DFT results

| Compound | Space group | Case | Functional | Remark | Result | measured |
|---|---|---|---|---|---|---|
| RbLaNbMoO₆ | C2/m | - | a learned potential, on a structure that the potential relaxed and DFT didn't | - | V_MLIP (MLIP-relaxed geometry, not DFT-relaxed) 13.08 A^3/atom; formation energy from a machine-learning potential on its own relaxed structure without DFT relaxation -2.771 eV atom⁻¹; MLP-predicted formation energy with respect to competing phases for a structure relaxed by the MLP only, without DFT 74 meV atom⁻¹ | - |
| KCaP | P4/nmm | - | HSE06 | - | enthalpy of formation -0.87 eV atom⁻¹ | - |
| Ba₂AuP | R3̄m | - | r2SCAN | - | magnetic moment 0.00 μ_B/atom | - |
| CsB₂F₇ | Cm | - | HSE06 | - | magnetic moment 0.00 μ_B/atom | - |
| NiFeCl₄ | Imma | - | PBE | - | enthalpy of formation -0.70 eV atom⁻¹ | - |
| NaReO3 | Fd-3m | - | r2SCAN | - | ρ 6.49 g/cm^3; E_hull (compound itself excluded from the hull) 142 meV atom⁻¹; energy of cohesion 5.16 eV atom⁻¹; D(E_F) 0.25 per eV per atom | - |
| AcCdInO₄ | Pnma | - | r2SCAN | - | calculated energy band gap 2.15 eV | - |
| LaRuP | P6₃/mmc | - | PBEsol | - | ρ 7.52 g/cm^3; D(E_F) 0.92 per eV per atom | - |
| L21 Rh₂MnAl | - | - | r2SCAN | - | maximum local moment m_max 3.88 μ_B; saturation magnetisation μ_0M_s 0.00 T; absolute value of the spin polarization at E_F 0.0 %; min(E_non-FM) − E_FM -20.1 meV per magnetic atom | - |
| MnAlVO4 | Imma | - | r2SCAN+U | - | calculated direct gap E_g^dir 0.97 eV | - |
| SrI₂ | Pnma | - | the RPA on formation and cohesion (on PBEsol's orbitals) | - | RPA formation energy -1.92 eV atom⁻¹; RPA atomization energy per atom 3.11 eV atom⁻¹ | SrI2 (Pbca): formation enthalpy -136.1 kcal/mol (298 K), cohesive energy 225.5 kcal/mol |
| TiMo2Al | Fm-3m | - | r2SCAN | - | magnetic moment 0.23 μ_B/atom | - |
| PH₂Cl | Pnma | - | r2SCAN+D4 | - | volume 17.4 A^3/atom | - |
| K₂CuCd₂O₂(CO₃)₂ | Cmce | - | r2SCAN | - | magnetic moment 0.00 μ_B/atom | - |
| Cs₂RbCl₃ | P4/mmm | - | r2SCAN+rVV10 | - | enthalpy of formation -2.32 eV atom⁻¹ | - |
| Ti₄CuP₃ | P3̄1m | - | PBEsol | - | ρ 5.22 g/cm^3; D(E_F) 1.14 per eV per atom | - |
| KCdSb | P4/nmm | - | r2SCAN | - | volume 32.2 A^3/atom | - |
| Be2NbN3 | C2/c | compare: mixture | BEEF-vdW against the same mixture | - | formation energy from competing phases (BEEF-vdW) 10 meV atom⁻¹ | - |
| NaLiMgS2 | P3m1 | - | r2SCANh | - | calculated energy band gap 4.16 eV | - |
| La₂GeCl₂ | R3̄m | - | r2SCAN+rVV10 | - | enthalpy of formation -2.00 eV atom⁻¹ | - |
| ordered Hf₀.₇₅Zr₀.₂₅C | Pm3̄m | ion: Cu, by: interstitial | the learned potential PET-MAD (on structures that it relaxed and DFT didn't) | - | Cu interstitial migration energy E_m (machine learning interatomic potential) 2.06 eV; 3D migration barrier of interstitial Cu (machine-learning potential) 2.06 eV | - |
| Mg2GeSiP4 | Pc | - | r2SCAN | - | ρ 2.63 g/cm^3; E_hull (compound itself excluded from the hull) 3 meV atom⁻¹; energy of cohesion 3.65 eV atom⁻¹ | - |
| AgPtF₆ | P1̄ | - | r2SCAN | - | enthalpy of formation -1.47 eV atom⁻¹ | - |
| Ca₂Ti₂Ni₃Si₃ | Pm | - | PBE | - | volume 18.3 A^3/atom | - |
| Ca₂VO₄ | I4/mmm | - | r2SCAN | the magnetic order is undecided | maximum local moment m_max 0.75 μ_B; saturation magnetisation μ_0M_s 0.00 T; absolute value of the spin polarization at E_F 0.0 %; min(E_non-FM) − E_FM -1 meV per magnetic atom | - |
| Cu₃Ga₄AlO₁₂ | Cm | - | r2SCAN | - | enthalpy of formation -1.63 eV atom⁻¹ | - |
| KTaCl₆ | P312 | - | r2SCAN | - | ρ 2.79 g/cm^3; E_hull (compound itself excluded from the hull) 24 meV atom⁻¹; energy of cohesion 3.85 eV atom⁻¹ | - |
| LaRh2B2 | Fddd | - | r2SCAN | - | calculated energy band gap 0.00 eV | - |
| CoO | P42/mmc | - | r2SCAN+U | - | enthalpy of formation -1.18 eV atom⁻¹ | CoO (Fm-3m): formation enthalpy -237.9 kJ/mol, or -1.233 eV/atom |
| YAu₂Cd | Fm3̄m | - | r2SCAN | - | volume 20.8 A^3/atom | - |
| BaAuF5 | Cmme | - | r2SCAN | - | volume 16.9 A^3/atom | - |
| VSb₂O₅ | C2/c | - | PBE | - | magnetic moment 0.00 μ_B/atom | - |